Computed values

At the SCAN level, W$_6$Mo in P$\bar{1}$ shows a DOS within ~0.4 eV of E$_F$ of 0.468 states/eV per atom.

At the DFT-LDA level, NbMoS4 in C2/m shows a ΔH$_f$ of -1.2 eV/atom.

At the r2SCAN meta-GGA level, a neutral missing C atom (next to 2 Hf and 4 Ti) in TiHfCN in I$\bar{4}$m2 (pure-element reservoirs, 32-atom supercell) shows a defect formation enthalpy ΔH$_f$ of 1.4 eV.

At the MEAM (force field) level, the (0001) hcp lead surface in P6$_3$/mmc (11.9 Å slab) shows a γ$_{surf}$ of 0.4 J/m2. Experimentally, Pb (Fm-3m) has a mean surface energy of 0.56 J/m² (generally measured just below melting point).

At the MACE-MPA-0+D3(BJ) (machine-learned potential) level, a 2D slab of Hf$_4$S$_4$TeSe$_3$ shows a mixing energy relative to isostructural HfSSe and HfSTe sheets of 1.438 meV/atom.

At the DFT (PBEsol) level, the (111) surface of L12 AlFe3 in Pm-3m (10.4 Å film) shows a DOS within ~0.2 eV of E$_F$ of 0.977 states/eV per atom, a spin polarization ratio near the Fermi energy of -15.16 % and a highest spin moment of any atom of 2.261 μB.

At the PBE+D3 level, Bi3SbTe6 in Cm (remark: doubtful: the gap is so narrow that the bands may be crossed or inverted) shows a calculated E$_{gap}$ of 0.1 eV.

At the r2SCAN meta-GGA level, Zr4WC5 in R-3m shows a DOS within ~0.4 eV of E$_F$ of 0.215 states/eV per atom.

According to PET-OMAD-S (machine-learned potential), a neutral missing Ge atom in α-germanium telluride ((0001) biaxial strain ε = -1.5%, 32-atom cell, Ge-rich limit) has a defect formation enthalpy ΔH$_f$ of 0.4 eV.

According to LAK, α-NaFeO2-type potassium bismuth sulfide has a calculated largest E$_g$ near the Fermi energy of 2.080 eV and a calculated occupied-unoccupied gap of 2.080 eV. Experimentally, it has a band gap of 1.55 eV (powder, diffuse reflectance).

At the PET-OMAD-S (machine-learned potential) level, a neutral missing S atom (next to 1 Mg, 1 Si and 2 Zn) in Mg$_2$Zn$_2$SiGeS$_8$ in C2/m (pure-element reservoirs, 28-atom supercell) shows a defect formation enthalpy ΔH$_f$ of 1.3 eV.

According to rev-vdW-DF2, a neutral Se vacancy (next to 3 Sb) in GeSb2Se2Te2 in R3m (28-atom cell, from the pure elements) has a defect formation enthalpy ΔH$_f$ of 1.5 eV.

According to PET-OMat-S (machine-learned potential), Fe$_6$Sn$_3$SiGe$_2$ in P3m1 has a bulk modulus B of 106 GPa.

At the HSE06@PBE level, the (11-20) surface of InGaPAs in P3m1 (4.1 Å film) shows a valence band maximum below the vacuum level of 6.0 eV.

At the PBE+D3 level, a 2D slab of In$_3$Ga$_5$Se$_8$ in Cm (layer number N = 1) shows a valence band maximum below the vacuum level of 5.8 eV.

According to PET-OMat-S (machine-learned potential), Ta$_3$GeSi$_5$ in C2 has a G$_{VRH}$ of 123.8 GPa, a modulus of elasticity (Hill average) of 300.6 GPa, a polycrystalline Poisson's ratio ν (Hill average) of 0.214, a polycrystalline P-wave velocity of 6.046 km/s, an isotropic aggregate V$_S$ of 3.648 km/s and a θ$_D$ from the mean sound velocity of 487.0 K.

According to DFT (PBEsol), the (100) Ti$_2$CO$_2$ surface in I$\bar{4}$m2 (9.8 Å slab) has an average nearest-neighbor distance ⟨d$_{NN}$⟩ of 1.884 Å, a distance between the top and bottom atomic planes of the slab of 8.918 Å and a minimum nearest-neighbour distance of 1.790 Å.

At the r2SCAN meta-GGA level, the (001) tetragonal copper(I) sulfide surface (5.2 Å slab) shows an electron affinity of 3.3 eV. Measurements on Cu2S (P21/c) find an electron affinity of 4.2 eV (p-type).

At the DFT (PBEsol) level, Si$_3$GeC$_4$ in P$\bar{4}$3m shows a polycrystalline P-wave velocity of 10.62 km/s, an isotropic aggregate V$_S$ of 6.666 km/s and a θ$_D$ from the mean sound velocity of 991.2 K.

According to DFT (PBEsol), a substitutional Te impurity at the Se site in Rb$_5$CuSe$_3$ in P31m (sublattice concentration 1/9) (remark: doubtful: it includes the strain energy of another functional's geometry) has a substitution energy E$_{sub}$ of 0.3 eV.

At the DFT (PBEsol) level, the (110) PtCdPb surface in F$\bar{4}$3m (6.9 Å slab) shows an average nearest-neighbor distance ⟨d$_{NN}$⟩ of 2.764 Å, a distance between the top and bottom atomic planes of the slab of 4.872 Å and a minimum nearest-neighbour distance of 2.703 Å.

According to DFT (PBE), a neutral Se vacancy in a sheet of SnSe2 (36-atom cell) has a WF of 4.9 eV.

At the vdW-DF level, the (110) OsRuB$_4$ surface in Pmm2 (4.9 Å slab) shows a DOS within ~0.2 eV of E$_F$ of 0.393 states/eV per atom.

At the HSE06@PBE level, the (11-20) surface of LuYO3 in P3m1 (5.4 Å film) shows an electron affinity of 1.5 eV.

According to HSE06 hybrid DFT, the (110) NaCl-type tin selenide surface (12.6 Å slab) has an electron affinity of 3.7 eV. In experiments on SnSe (orthorhombic (GeS-type, Pnma)), the electron affinity is 4.03 eV ((100) face, photoemission plus optical absorption).

At the r2SCAN meta-GGA level, Ge$_3$Si$_2$C in Imm2 shows a DOS within ~0.2 eV of E$_F$ of 0.031 states/eV per atom.

According to DFT (PBE), murdochite-type Ni$_6$MnO$_8$ in Fm$\bar{3}$m (remark: not the ground state) has an a of 8.394 Å. In the lab, Ni6MnO8 (Fm-3m) shows a = 8.312 Å.

At the r2SCAN meta-GGA level, a substitutional O impurity at the H site in delta-titanium hydride in Fm$\bar{3}$m (sublattice concentration 1/16) shows a substitution energy E$_{sub}$ of -3.6 eV.

According to DFT (PBEsol), a neutral Nb antisite on the Ta site (site 1 of 2) in TiTaNbO$_6$ in C2/m (36-atom host supercell) has a DOS within ~0.4 eV of E$_F$ of 0.345 states/eV per atom.

At the r2SCAN+D3(BJ)-ATM level, a substitutional Sn impurity at the vanadium site in sodium orthovanadate in I$\bar{4}$2m (sublattice concentration 1/4) shows a substitution energy E$_{sub}$ of 7.3 eV.

At the DFT (PBEsol) level, the (010) HfTiS$_4$ surface in Pc (17.9 Å slab) shows a valence band maximum below the vacuum level of 5.9 eV.

At the DFT-LDA level, a substitutional Hg impurity at the Na site (site 2 of 2) in Na$_2$TaNbO$_6$ in C2 (doped with 16.7% mercury) shows a calculated largest E$_g$ near the Fermi energy of 1.991 eV and a calculated occupied-unoccupied gap of 0.084 eV.